DFT results

compound; symmetry; case; measured; method; remark; result
GeSi7; Pm, no. 6; indium-for-germanium substitution (site 2 of 2), 1 out of 4; -; DFT (PBEsol); -; calculated HOMO-LUMO energy gap ΔE_HL 0.000 eV
CoSi2; -; thin film exposing the (110) face, slab thickness of about 9 Å; -; vdW-DF-C09; -; E_vac − E_F 4.9 eV
TiNbB2; Amm2; -; -; BLYP; -; N(E) within ~0.4 eV of E_F 0.438 states/eV per atom
β-Li3N; -; neutral lithium antisite on the nitrogen site, 24 atoms/cell; undoped Li3N (P6/mmm): band gap = 2.2 eV (300 K); PBE+D3(BJ); doubtful; calculated largest energy gap near the Fermi level 0.842 eV
Al3CuLa; I4mm, no. 107; -; -; WC; -; N(E) within ~0.2 eV of E_F 0.283 states/eV per atom
SeTeZn2; P3m1, no. 156; neutral zinc vacancy defect (next to 1 Se and 3 Te), 36 atoms/cell; undoped ZnSe0.5Te0.5 (alloy, F-43m): band gap = 2.3 eV; DFT (PBE); -; "calculated largest energy gap near the Fermi level 0.484 eV; calculated HOMO-LUMO energy gap ΔE_HL 0.000 eV"
WMoS4; P-6m2; Nb substituting for Mo, under +2% of biaxial strain in the (0001) plane, 1 in 4; -; PBE+D3(BJ); -; substitution energy E_sub -0.7 eV
HLi4P; I4_1/a, no. 88; (001) facet, 9.0-Å-thick slab; -; MS2; -; valence band maximum below the vacuum level 3.5 eV
AsMo2P; Pmn2_1, no. 31; (100) facet, 8.2-Å-thick slab; -; WC; -; E_vac − E_F 4.2 eV
Br2Cu6FI3; P31m, no. 157; -; -; SevenNet-0 (machine-learned potential); -; maximum zone-centre vibrational frequency of the computational cell 334.3 cm-1
t-Se; -; sulfur at a substitutional site, 1 out of 27; -; DFT-LDA; doubtful: it includes the strain energy of another functional's geometry; substitution energy E_sub 0.0 eV
AlB2-type B2Mg; -; (11-20) facet, 7.6-Å-thick slab; -; DFT-LDA; -; "average nearest-neighbor distance 1.904 Å; film thickness measured between the outermost atomic centers 6.273 Å; shortest nearest-neighbor distance 1.568 Å"
zinc-blende CuCl; F-43m; (110) surface, 7.5 Å film; -; hybrid DFT (HSE06); -; electron affinity 3.2 eV
CuLaOSb; P4/nmm, no. 129; -; -; DFT (r2SCAN); -; N(E) within ~0.2 eV of E_F 0.302 states/eV per atom
FeGe2Mn; P2_1, no. 4; -; -; PET-OMat-S (machine-learned potential); -; frequency of the lowest Γ-point optical mode (negative values denote imaginary frequencies) 118.0 cm-1
RbS2Y; R-3m, no. 166; (11-20) facet, 4.1-Å-thick slab; -; HSE06@PBE; -; calculated E_g (direct) 4.021 eV
B20 CrSi; -; (001) facet, 9.1-Å-thick slab; CrSi (P213): work function = 3.47 eV (298 K); DFT-LDA; doubtful; E_vac − E_F 4.6 eV
GaAlNAs; Pmm2; C substituting for N, 12.5% C; -; DFT-LDA; -; N(E) within ~0.4 eV of E_F 0.182 states/eV per atom
PbSnSSe; R3m; neutral Se-on-Sn antisite, 28-atom cell, from the pure elements; -; DFT-LDA; doubtful: it includes the strain energy of another functional's geometry; ΔE_f 1.8 eV
InGa6AlN8; P-42m; neutral Ga vacancy (site 2 of 3), 32-atom cell, from the pure elements; -; DFT (PBEsol); doubtful: it includes the strain energy of another functional's geometry; ΔE_f 7.5 eV
4H-Au; P6_3/mmc, no. 194; -; Au (fc cubic, Fm-3m): density = 19.3 g/cm³ (293 K); DFT (PBEsol); -; "lattice parameter a 2.868 Å; cell length c 9.538 Å; density 19.26 g/cc; average nearest-neighbor distance 2.868 Å; shortest nearest-neighbor distance 2.868 Å"
CdGeO7SiSn; P1, no. 1; -; -; DFT (PBE); doubtful: it includes the strain energy of another functional's geometry; mixing enthalpy with respect to C2 CdSnGe2O7 and C2 CdSnSi2O7 1.616 meV/atom
β-BFe; -; (010) facet, 8.8-Å-thick slab; -; rev-vdW-DF2; -; "N(E) within ~0.2 eV of E_F 0.873 states/eV per atom; spin polarisation near the Fermi level -62.19 %; maximum local spin moment 1.570 Bohr magnetons"
L12 Fe3Pt; Pm-3m, no. 221; -; volume = 14.49 Å³/atom (diffraction); PET-OMat-S (machine-learned potential); -; volume 13 Å^3/atom